{"compound": "Ta₂WRu", "space_group": "P4/mmm", "method": "GGA-PBEsol", "ρph(300 K) along the most conductive axis [μΩ-cm]": 12.36, "resistivity anisotropy ρ_max/ρ_min": 1.12, "phonon-limited electrical resistivity at 77 K from the Ziman formula [μΩ-cm]": 1.91, "temperature coefficient of the phonon-limited resistivity at 300 K [% per K]": 0.36, "Drude relaxation time at 300 K [fs]": 21.5, "plasma frequency (PBEsol) [eV]": 4.21}
{"compound": "Y₂WRuB₄", "space_group": "P2₁/m", "method": "r²SCAN", "degree of current spin polarization (negative when minority-spin dominated) [%]": 0.0, "minimum plasma frequency over all directions [eV]": 1.34, "largest principal plasma frequency [eV]": 2.16, "product of bulk resistivity and electron mean free path [10⁻¹⁶ Ω m²]": 39.8, "ρλ along the best axis [10⁻¹⁶ Ω m²]": 28.9, "product of bulk resistivity and mean free path along the least favourable axis [10⁻¹⁶ Ω m²]": 68.3}
{"compound": "Bi₂Po₃", "space_group": "P3̄m1", "method": "HSE", "calculated energy gap [eV]": 0.22}
{"compound": "SrMg₂As₂", "space_group": "P3̄m1", "system": "temperature: 300, grain: 50", "method": "r2SCAN+rVV10", "r2SCAN BTE 4ph share of heat-carrying phonon scattering at T = 300 K [%]": 7, "thermal-conductivity-weighted median phonon mean free path at 300 K from r2SCAN BTE calculations [nm]": 39.8, "lattice thermal conductivity relative to bulk for a grain size of 50 nm at 300 K (dispersion-corrected r2SCAN) [%]": 52}
{"compound": "Re3Tc", "space_group": "Pm-3m", "method": "r²SCAN", "cell volume per atom [Å3/atom]": 14.6}
{"compound": "K₂TiO₃", "space_group": "Pna2₁", "method": "r2SCAN+rVV10", "magnetic moment per atom [μB/atom]": 0.00}
{"compound": "Cs₃LuSc₂O₆", "space_group": "Pna2₁", "method": "r²SCAN", "calculated lowest direct bandgap [eV]": 4.08}
{"compound": "SrCu₂Si", "space_group": "P6₃/mmc", "method": "r²SCAN", "D_calc [g/cc]": 5.16, "cohesive energy (E_coh) [eV per atom]": 3.88, "DOS at EF [per eV per atom]": 0.34}
{"compound": "LuNiP", "space_group": "P6̄m2", "method": "r²SCAN", "solar absorptance αs (flat surface) [%]": 51, "−Re(ε)/Im(ε) at a wavelength of 633 nm": 0.13, "reflectivity R(λ = 633 nm) [%]": 55}
{"compound": "TlF", "space_group": "Fm3̄m", "method": "r2SCAN+rVV10", "formation energy per atom [eV per atom]": -1.82, "lab value": "formation enthalpy -326 kJ/mol (NaCl type)"}
{"compound": "GaSbO₄", "space_group": "P2/c", "method": "HSE", "calculated energy gap [eV]": 3.42}
{"compound": "AgSnSbSe₃", "space_group": "Pmn2₁", "method": "r²SCAN", "cell volume per atom [Å3/atom]": 30.1}
{"compound": "Zr₂Se", "space_group": "Pnnm", "method": "r²SCAN", "formation energy per atom [eV per atom]": -1.06}
{"compound": "BaFe2N2", "space_group": "Ibam", "method": "GGA-PBEsol", "D_calc [g/cc]": 5.72, "DOS at EF [per eV per atom]": 0.25}
{"compound": "MnSi", "space_group": "P4/mmm", "method": "r²SCAN", "D_calc [g/cc]": 6.20, "cohesive energy (E_coh) [eV per atom]": 4.11, "DOS at EF [per eV per atom]": 0.511, "lab value": "MnSi (cubic, P213): density 5.9 g/cm³"}
{"compound": "BeSiAs₂", "space_group": "P4̄m2", "method": "r²SCAN", "magnetic moment per atom [μB/atom]": 0.00}
{"compound": "CaBrCl", "space_group": "Pmn2₁", "method": "r2SCAN+rVV10", "calculated energy gap [eV]": 4.63}
{"compound": "Ca₄SnTe₅", "space_group": "I4/m", "system": "gap: HSE06, wavelength: 589, thickness: 500", "method": "r2SCAN with independent particles and HSE06's gap, where absorption reaches 1 per μm", "remark": "by direct transitions alone, 0.08 eV above the indirect gap", "absorption onset (α = 1 μm⁻¹) [eV]": 1.76}
{"compound": "AgIn₂Te₃I", "space_group": "P1", "method": "HSE", "calculated energy gap [eV]": 1.64}
{"compound": "VRuAs", "space_group": "F4̄3m", "method": "r²SCAN", "magnetic moment per atom [μB/atom]": 0.00}
{"compound": "ScRuSb", "space_group": "F4̄3m", "method": "isotropic Eliashberg theory in PBEsol", "superconducting critical temperature Tc from the isotropic Eliashberg equations [K]": 9.8}
{"compound": "CsTlSn₂Te₄", "space_group": "I222", "method": "HSE", "calculated lowest direct bandgap [eV]": 0.99}
{"compound": "Th₂SnPo", "space_group": "R3m", "method": "PBEsol with the coupling to phonons", "γ [mJ/(mol K²)]": 4.85}
{"compound": "ordered Zr₀.₅Ti₀.₅O₂", "space_group": "Pc", "method": "r²SCAN", "remark": "without LO-TO splitting", "highest optical phonon frequency at Γ [cm⁻¹]": 781, "lab value": "Zr0.5Ti0.5O2 (zirconium titanate, Zr/Ti disordered, Pbcn): highest zone-centre phonon 790 cm⁻¹ (powder, Raman spectroscopy)"}